Task: estimate the LDA result for ordered Si$_{0.75}$Sn$_{0.25}$ [P$\bar{4}$m2] ((001) in-plane biaxial strain of -1.6%).
Answer: E(ε) − E(0) 5.051 meV atom⁻¹ and average in-plane stress (tensile positive) -2.270 GPa

Task: estimate the PBE result for ZnAu [P6$_3$/mmc].
Answer: density 11.36 g/cm³, avg. NN distance r$_{NN}$ 2.696 Å, cell length a 4.027 Å, lattice constant c 5.463 Å and mean distance d$_{avg}$ of the 6 nearest atoms from the Zn site 2.696 Å

Task: estimate the WC result for TlCu$_2$LaBa$_2$O$_7$ [Pmm2] (remark: doubtful).
Answer: N(E) within ~0.4 eV of E$_F$ 0.149 states/eV per atom

Q: What does PBEsol give for Ga2AlN3 [P3m1] (-1.5% biaxial strain in the (0001) plane)?
A: The lattice strain perpendicular to the (0001) planes is 0.757 %.

Task: estimate the PBE result for Pt8GeSi7 [Pm].
Answer: ΔE$_f$ -0.64 eV per atom

Q: What does PBE+D3(BJ) give for WS$_3$ [P4/mbm]?
A: The ΔE$_f$ is -0.20 eV per atom.

Task: estimate the LDA result for ordered Cd$_{0.5}$Zn$_{0.5}$S$_{0.5}$Se$_{0.5}$ [P3m1] (uniaxial strain ε = +3.6% along [0001]) (remark: doubtful: the gap is so narrow that the bands may be inverted).
Answer: average electron effective mass 0.06 mₑ

Q: What does PBEsol give for bcc Fe [Im-3m]?
A: The incompressibility is 229 GPa.
Experiment gives it a bulk modulus of 168 GPa.

Task: estimate the PBEsol result for ζ′-SnAu$_5$.
Answer: N(E) within ~0.2 eV of E$_F$ 0.257 states/eV per atom

Task: estimate the PBEsol result for Mn3Ga [Pm-3n].
Answer: density 8.783 g/cm³, avg. NN distance r$_{NN}$ 2.296 Å, cell length a 4.460 Å and mean distance d$_{avg}$ of the 14 nearest atoms from the Mn site 2.591 Å
Experimentally, Mn3Ga (tetragonal, I4/mmm) has a density of 7184 kg/m³ (300 K, from X-ray cell).

Task: estimate the SCAN result for NbNaO$_2$ [R$\bar{3}$m] (remark: doubtful: it includes the strain energy of another functional's geometry).
Answer: E − E(P3m1) -385.9 meV atom⁻¹

Task: estimate the GLLB-SC result for cubic SnK$_2$Br$_6$ [Fm$\bar{3}$m] (in the K$_2$SeBr$_6$ lattice) (remark: doubtful).
Answer: hole eff. mass (directional harmonic avg.) 1.161 mₑ

Task: estimate the rev-vdW-DF2 result for ordered Sn$_{0.5}$Ge$_{0.5}$O [P4mm].
Answer: hole eff. mass (directional harmonic avg.) 1.134 mₑ

Task: estimate the PBE result for GaSc$_3$Cu$_2$O$_8$ [R$\bar{3}$m] ((11$\bar{2}$0) in-plane biaxial strain of +1.5%).
Answer: lattice constant c 15.00 Å, density 4.549 g/cm³, avg. NN distance r$_{NN}$ 2.046 Å, shortest bond length from Cu to its first coordination sphere 2.009 Å, distance from Cu to its farthest first-shell neighbor 2.112 Å and lattice strain perpendicular to the (11$\bar{2}$0) planes -1.529 %

Q: What does LDA (VWN) give for InSc$_2$Y$_3$N$_6$ [P3m1]?
A: The calculated band gap E$_g$ is 0.44 eV.

Q: What does PBEsol give for V$_2$H [C2/m] ((001) in-plane biaxial strain of +2%)?
A: The cell volume per atom is 9.5 Å3/atom.